Calculations on barium diselenide (space group I4/mmm) with GW (G0W0@PBEsol) yield a theoretical electronic band gap of 2.23 eV.
Calculations on mercury(II) telluride (space group P6$_{4}$22) with LDA yield a theoretical electronic band gap of 0.00 eV. When HgTe (F-43m) is measured, the band gap is 0.0 eV (300 K).
With HSE06@PBE, we obtain for CdZn$_{2}$Sn$_{3}$S$_{3}$Se$_{3}$ (space group P31m) a theoretical electronic band gap of 1.35 eV.
With PBEsol, we obtain for Pb$_{6}$O (space group P-31c) ((0001) plane strained biaxially by -3%) a theoretical electronic band gap of 0.00 eV.
With r2SCAN+rVV10, we obtain for ZnMg$_{7}$O$_{8}$ (space group P2/m) a theoretical electronic band gap of 4.35 eV.
Calculations on Ga$_{3}$In$_{2}$P$_{2}$As$_{3}$ (space group Cm) ((010) plane strained biaxially by +1.5%) with HSE06@PBE yield a theoretical electronic band gap of 0.93 eV.
With PBEsol, we obtain for Sn$_{2}$CSi$_{5}$ (space group Cmm2) (-2.25% strain applied along the [010] axis) a theoretical electronic band gap of 0.00 eV.
Calculations on Hg$_{2}$Zn$_{2}$S$_{3}$Se (space group Pmm2) (-1.6% strain applied along the [100] axis) with r2SCAN yield a theoretical electronic band gap of 0.69 eV.
With HSE06, we obtain for FeRuCTe (space group Pmn2$_{1}$) (remark: not the ground state) a theoretical electronic band gap of 0.00 eV.
Calculations on GeSiC2 (space group P63mc) with PBEsol0 yield a theoretical electronic band gap of 3.97 eV.
Calculations on sodium bismuth disulfide (space group R-3m) with HSE06@PBE yield a theoretical electronic band gap of 2.12 eV. In the lab, NaBiS2 (alloy, Fm-3m) shows a band gap of 1.4 eV (nanostructure, optical absorption).
With HSE06@PBE, we obtain for cubic SrHfO3 (space group Pm-3m) a theoretical electronic band gap of 5.59 eV. Experiment gives it a band gap of 6.1 eV (cubic perovskite).